DFT results

As measured, Pt (Fm-3m) has a shear modulus of 64 GPa (fcc), a Young's modulus of 170 GPa (fcc, 293 K), a C11 of 346.7 GPa (single crystal, 300 K) and a C12 of 254 GPa (extrapolated to 0 K). Pt (space group Fm-3m) was studied in GGA-PBEsol, where its density of states within about 0.2 eV of the Fermi level equals 1.784 states/eV per atom, its mean Fermi velocity equals 4.391 10⁵ m/s, its shear modulus (Hill average) equals 66.74 GPa, its Young's modulus (Hill average) equals 186.1 GPa, its elastic constant C11 equals 362.4 GPa and its elastic constant C12 equals 257.9 GPa.
Within GGA-PBEsol, AlCo₇ (space group Fm-3m) (+2.25% (001) biaxial strain, out-of-plane dimension fixed) is found to have a mean distance to the nearest neighbour of 2.493 Å, a shortest distance from Al to its first shell of neighbours of 2.493 Å and a longest distance from Al to its first shell of neighbours of 2.521 Å.
Ba2Fe2OSe2Cl2 (space group I4/mmm) was studied in GGA-PBEsol, where its net moment equals 0.89 μB per atom.
Within r²SCAN, MnHf₄ (space group I4/m) is found to have a calculated band gap of 0.00 eV.
RuU₂C₂ (space group I4/mmm) was studied in GGA-PBEsol, where its energy of formation equals -0.20 eV per atom.
Within HSE06, Co₂Ru₂NbTi (space group Imm2) (+2.25% equibiaxial strain in (010)) is found to have a volume of 13.8 Å³ per atom.
Within r²SCAN, GdAsSO₂ (space group Cm) (remark: doubtful: it includes the strain energy of another functional's geometry) is found to have an energy of formation of -2.00 eV per atom.
La3Ir7Pd2 (space group R-3m) was studied in PET-OMat-S (machine-learned potential), where its elastic constant C44 equals 54.05 GPa, its Poisson's ratio (Hill average) equals 0.339, its longitudinal speed of sound in a polycrystal equals 4.197 km/s, its transverse speed of sound in a polycrystal equals 2.073 km/s and its elastic Debye temperature equals 260.5 K.
Within MVS, ordered ZnSe₀.₅S₀.₅ (space group P-4m2) is found to have a calculated band gap of 2.88 eV.
Within GGA-PBEsol, Mg2TaS3 (space group P-3m1) is found to have an energy of formation of -1.07 eV per atom.
Ir₂FeHf₃ (space group P4/mmm) was studied in LDA, where its spin polarisation near the Fermi level equals 13.53 % and its largest spin moment on one atom equals 0.990 μB.
ordered ZnS₀.₂₅Te₀.₇₅ (space group R3m) was studied in PET-MAD-S 1.6 (machine-learned potential), where its energy of formation equals -0.65 eV per atom.
Within GGA-PBEsol, ordered In₀.₄Ga₀.₂Al₀.₄As (space group I-4m2) is found to have a bulk modulus of 64 GPa.
Al₂InZr (space group P4/mmm) was studied in MACE-MPA-0 (machine-learned potential), where its shear modulus (Hill average) equals 46.50 GPa, its Young's modulus (Hill average) equals 119.5 GPa, its elastic constant C11 equals 129.0 GPa, its elastic constant C12 equals 69.03 GPa, its elastic constant C13 equals 71.04 GPa and its elastic constant C33 equals 154.4 GPa.
Al3GaS4F4 (space group P3m1) was studied in GAM, where its hole mass (harmonic mean over directions) equals 2.119 m_e.
Ni5CuSb2 (space group R3m) (R3m order with 75% unlike pairs) was studied in MACE-MPA-0 (machine-learned potential), where its highest zone-centre vibration of the computed cell equals 232.0 cm⁻¹ and its energy relative to the R-3m order with 100% unlike pairs equals 48.12 meV/atom.